Q: What does r2SCAN meta-GGA give for Pd₂Ca₃ (R3̄, #148)?
A: The V/N is 25.8 Å3/atom.

Task: estimate the HSE06 hybrid DFT result for TlVO3 (Pbcm).
Answer: calculated min. direct gap 4.44 eV, volumetric mass density 5.73 g/cm³ and energy relative to competing phases -6 meV atom⁻¹
Experiment gives it a density of 6.09 g/cm³ (290 K).

Task: estimate the r2SCAN meta-GGA result for In₄CuNa (Cmcm, #63).
Answer: compression modulus 46 GPa

Q: What does r2SCAN+U give for Mg₃Mn₅O₁₆B₄ (P1, #1)?
A: The V/N is 9.9 Å3/atom.

Task: estimate the r2SCAN+U result for gadolinium ferroborate (P3₁21, #152).
Answer: surface V_O formation energy 1.83 eV

Task: estimate the r2SCAN meta-GGA result for Al₃Cu₂Sr (P6/mmm, #191).
Answer: shear modulus 62 GPa and tensile modulus 149 GPa

Q: What does HSE06+D3 give for Ag₂GeS₃ (Cmc2₁, #36)?
A: The V/N is 21.5 Å3/atom.
Experiment gives it a volume of 22.06 Å³/atom (diffraction).

Task: estimate the r2SCAN meta-GGA result for Ru₄Bi₃YO₁₄ (R3̄m, #166) (remark: the magnetic order is undecided).
Answer: net magnetization 0.01 Bohr magnetons per atom